Computed values

Compound; Symmetry; System; Theory; Remark; Result; measured
perovskite TiYO3; Pnma; -; HSE06+D3; -; computed direct band gap 2.14 eV; band gap 0.6 eV (single crystal, 4 K, absorption onset)
In4P6S18; P2_1/c; -; r2SCANh; -; V/N 23.6 Å³ per atom; volume 22.39 Å³/atom (diffraction)
K2Mo2O7 (dipotassium dimolybdate); P-1; -; revPBE+D3; -; optical permittivity ε_opt 3.19; -
zinc-blende aluminium arsenide; -; -; PBE+D3; -; "maximum phonon frequency at Γ with the non-analytical term correction 394 cm⁻¹; LO(Γ) frequency 394 cm⁻¹"; zone-centre LO phonon 404 cm⁻¹ (298 K, approximate value, Raman scattering)
BaMnF4 (barium manganese tetrafluoride); Cmc2_1; -; vdW-DF2; -; "orientation-averaged shear modulus G 20.4 GPa; isotropic modulus of elasticity E 54.3 GPa; Poisson coefficient ν in the isotropic approximation 0.328; elastic stiffness c11 119 GPa; elastic stiffness c12 38.2 GPa; elastic stiffness c13 54.9 GPa"; -
CdCl2 (cadmium dichloride); R-3m; on the r2SCAN+rVV10 structure; G₀W₀@r2SCAN; -; computed E_g 5.94 eV; band gap 6.4 eV (single crystal, near-normal-incidence reflectance)
rhombohedral bismuth iron oxide; -; -; r2SCANh; -; "orientation-averaged shear modulus G 39.0 GPa; isotropic modulus of elasticity E 104 GPa; Poisson coefficient ν in the isotropic approximation 0.338; elastic stiffness c11 228 GPa; elastic stiffness c12 116 GPa; elastic stiffness c13 41.6 GPa"; C11 215 GPa (by acoustic pump-probe spectroscopy, on a single crystal)
hexagonal perovskite Ta4Ba5O15; -; -; rVV10; -; formation energy from the elements -3.26 eV per atom; -
VMgLiO4; Cmcm; -; PBE0; -; computed direct band gap 6.17 eV; band gap 3.43 eV (powder, UV-Vis diffuse reflectance)
MgO; Fm-3m; on the r2SCAN structure; PBEsol; on the structure from r²SCAN; optical permittivity ε_opt 3.24; electronic permittivity 2.95 (rocksalt, single crystal, 295 K, infrared reflectance)
rock-salt europium monotelluride; -; -; RPBE; -; spin moment per Eu atom 6.88 μB; ordered moment 6.94 μB (NaCl type, for Eu, extrapolated to 0 K)
Zn2EuP2; P-3m1; -; r2SCAN+D4; -; spin moment per Eu atom 6.78 μB; -
Os2Si3; Pbcn; -; vdW-DF-cx; -; formation energy from the elements -0.45 eV per atom; formation enthalpy -0.429 eV/atom (298 K)
B11 AuTi; P4/nmm; -; PBEsol; -; formation energy from the elements -0.47 eV per atom; -
Bi4GeTe7; P-3m1; -; optB88-vdW; -; V/N 34.2 Å³ per atom; -
L12 YPd3; Pm-3m; -; PET-OMATPES (a learned potential that was trained on r2SCAN), at its own relaxed structure and not DFT's; -; formation energy from the elements -0.89 eV per atom; formation enthalpy -316 kJ/mol (give or take 0.067, by direct synthesis calorimetry)
Lu5Si3; P6_3/mcm; -; PBEsol; -; V/N 21.7 Å³ per atom; volume 22.35 Å³/atom (diffraction)
TlSe-type thallium indium telluride; -; -; rVV10; -; formation energy from the elements -0.34 eV per atom; -
tetragonal barium tungsten oxide; -; -; B3LYP; -; "elastic stiffness c33 79.3 GPa; elastic stiffness c44 26.4 GPa; elastic stiffness c66 30.9 GPa"; -
CdI2-type vanadous chloride; -; -; MS2; -; spin moment per V atom 2.42 μB; -
monoclinic lanthanum orthovanadate; -; -; r2SCANh; -; formation energy from the elements -3.30 eV per atom; -
GdScS3; Pnma; -; r2SCANh; -; computed E_g 2.80 eV; band gap 2.1 eV (optical band gap)
lead hexaferrite (PbFe12O19); -; -; r2SCANh; -; computed E_g 2.28 eV; band gap 2.3 eV (n-type electrode)
Mo2Hf; Fd-3m; -; SCAN; -; total magnetic moment per atom 0.00 μB per atom; -